Computed values

Q: What does PBE+D3(BJ) give for CdZnAsBr [R3m] (remark: without LO-TO splitting)?
A: The highest Γ-point phonon frequency is 249 1/cm.

Q: What does DFT-PBE give for La2PtAlGe2 [Imm2] (on the lattice of La2PtAlSi2)?
A: The ⟨d_NN⟩ is 2.713 Å and the mean distance d_avg of the 3 nearest atoms from the Ge site is 2.478 Å.

Q: What does DFT (LDA) give for GaY5N6 [P-6m2]?
A: The formation energy is -1.6 eV/atom.

Task: estimate the DFT-r2SCAN result for Sn4In2NiPd [P-3m1] (remark: doubtful: it includes the strain energy of another functional's geometry).
Answer: formation energy -0.2 eV/atom

Q: What does DFT-PBEsol give for AlCuTi2 [P3m1]?
A: The density of states within about 0.2 eV of the Fermi energy is 0.574 states/eV per atom and the average Fermi velocity is 2.653 10⁵ m/s.

Q: What does DFT-PBE give for Au3InO2 [Pmma]?
A: The formation energy is -0.1 eV/atom.

Task: estimate the DFT-PBEsol result for rocksalt lithium bromide [Fm-3m] (at 0.5 GPa) (remark: doubtful).
Answer: harmonic average of the effective mass of holes over crystal directions 0.846 m0

Task: estimate the SCAN result for WMoIrPt [Pmm2] (+2% uniaxial strain along [001], other dimensions held).
Answer: density of states within about 0.2 eV of the Fermi energy 0.441 states/eV per atom, average Fermi velocity 6.013 10⁵ m/s, energy difference ΔE with respect to the unstrained lattice 11.23 meV atom⁻¹ and uniaxial normal stress (compression negative) 11.79 GPa

Q: What does DFT-PBEsol give for Cr3Na3GeO8 [P2/m] (+1% uniaxial strain along [010])?
A: The longest Cr bond length in the first coordination shell is 2.005 Å and the average strain perpendicular to the loading direction is -0.213 %.

Q: What does DFT-PBE give for an ultrathin sheet of NiMnP2S6 (-2% uniaxial strain along a shortest lattice vector)?
A: The ⟨d_NN⟩ is 2.137 Å, the thickness between the outermost atoms is 3.196 Å, the min. Mn–1NN distance is 2.567 Å, the longest Mn bond length in the first coordination shell is 2.597 Å and the lateral strain ε_lat (in-plane) is 0.600 %.

Task: estimate the RPBE result for eta-Zn2Mg [P6_3/mmc] (remark: doubtful).
Answer: density of states within about 0.4 eV of the Fermi energy 0.266 states/eV per atom

Q: What does EAM (force field) give for Al4Cu11Ag [P-4m2] (+1.5% biaxial strain in the (001) plane) (remark: doubtful: it relaxed to a cell whose proportions differ from the given one's by over 8%)?
A: The atomic volume is 14 Å³/atom.

Task: estimate the PBE+D3(BJ) result for VBiS4 [P-6m2].
Answer: net spin moment 0.1 μB/atom

Task: estimate the mBJ result for NbTaNa2O6 [P4/m] (remark: doubtful).
Answer: harmonic average of the effective mass of holes over crystal directions 1.944 m0

Task: estimate the MACE-MPA-0+D3(BJ) (machine-learned potential) result for Ta2MgLi2O7 [I4/mmm].
Answer: formation energy -2.7 eV/atom

Q: What does DFT-PBE give for NbTa3O10 [Pm]?
A: The m_e* is 0.69 m0.

Task: estimate the revPBE result for Pd2CaAs2 [I4/mmm].
Answer: atomic volume 20 Å³/atom

Q: What does DFT-r2SCAN give for Os (osmium) [P6_3/mmc]?
A: The atomic volume is 14 Å³/atom.
As measured, it has a volume of 13.99 Å³/atom (diffraction).

Task: estimate the DFT-PBE result for Na3FeO4 (sodium ferrate(V)) [Pmn2_1] (+1.6% biaxial strain in the (001) plane, other dimensions held).
Answer: net spin moment 0.4 μB/atom

Task: estimate the PBE+D3(BJ) result for CdCl2 (cadmium chloride) [P-4m2].
Answer: wavenumber of the lowest-lying optical phonon at the Brillouin zone centre (negative if imaginary) 48.19 1/cm, average electronic part of the relative permittivity 3.195 and n_avg (long-wavelength limit, mean over directions) 1.788
Experimentally, CdCl2 (R-3m) has a refractive index of 1.714 (at 589 nm, least principal value).

Task: estimate the DFT-PBE result for V5PbGe6 [P3m1] (remark: doubtful: the cell's symmetry or starting geometry may have kept it from a lower structure).
Answer: density of states within about 0.4 eV of the Fermi energy 0.955 states/eV per atom, near-E_F spin polarization 31.29 % and largest local spin magnetic moment μ_spin 1.521 Bohr magnetons

Q: What does mBJ give for SnTi2Pb3O9 [Cm]?
A: The calculated electronic band gap is 2.9 eV.

Task: estimate the DFT-PBEsol result for PbGe2Si3N8 [Pm].
Answer: K_0 141 GPa

Q: What does DFT-PBEsol give for HfZr2GeSi2N8 [Cm]?
A: The ρ_calc is 6.088 g/cm3, the ⟨d_NN⟩ is 1.843 Å, the a-axis length is 10.08 Å, the lattice constant b is 6.227 Å, the cell parameter along the c axis is 6.252 Å and the angle between the a and c axes of the conventional cell is 123.2 °.

Q: What does r²SCAN+D3(BJ) give for Ga4TeSe2S [P3m1]?
A: The m_e* is 0.15 m0.

Q: What does DFT-r2SCAN give for Al3YO6 [C2/m] (-1.2% biaxial strain in the (001) plane)?
A: The calculated electronic band gap is 5.5 eV.

Q: What does DFT-PBE give for Al2GeSiO7 [Cm] (+1% biaxial strain in the (001) plane)?
A: The atomic volume is 11 Å³/atom.

Q: What does PBE+D3(BJ) give for Pt2Sn2S7Se [Cm] (+1.5% uniaxial strain along [100])?
A: The harmonic average of the effective mass of holes over crystal directions is 0.623 m0, the energy difference ΔE with respect to the unstrained lattice is 0.269 meV atom⁻¹ and the uniaxial normal stress (compression negative) is 0.327 GPa.

Task: estimate the rVV10 result for Fe2AsBr [P3m1] (at 4 GPa).
Answer: atomic volume 19 Å³/atom

Task: estimate the DFT-r2SCAN result for CsScMo2O8 [P-3m1] (+1% uniaxial strain along [1-100], other dimensions held) (remark: doubtful).
Answer: harmonic average of the effective mass of holes over crystal directions 3.563 m0

Task: estimate the PET-OMAD-S (machine-learned potential) result for MoW2Si6 [C222] (+2.4% biaxial strain in the (100) plane, other dimensions held).
Answer: wavenumber of the lowest-lying optical phonon at the Brillouin zone centre (negative if imaginary) 130.5 1/cm

Q: What does DFT-PBEsol give for Ba2ZrTiO6 [P4/mmm] (-1.2% biaxial strain in the (001) plane)?
A: The relative change in the (001) interplanar spacing is 0.751 %.